formula	symmetry	system	functional	result	observed
wurtzite GaP	P63mc	-	optB88-vdW	calculated E_g^dir 1.237 eV	GaP (P63mc): band gap 2.19 eV (nanostructure, film, 10 K, photoluminescence excitation)
MnHfF6	R-3	in the unit cell of MnTiF6	DFT (PBEsol)	total magnetic moment per atom 0.6 Bohr magnetons per atom	-
NaLiSn2Br6	R3	-	r2SCAN meta-GGA	directional harmonic mean hole mass ⟨1/m_h*⟩⁻¹ 1.133 m_e; shear modulus (VRH average) 4.19 GPa; isotropic Young's modulus in the Voigt–Reuss–Hill (VRH) scheme 10.96 GPa; single-crystal elastic constant C11 16.75 GPa; single-crystal elastic constant C12 9.90 GPa	-
BeAg2SiSe4	I-4	-	DD-RSH-CAM	calculated E_gap 2.8 eV	-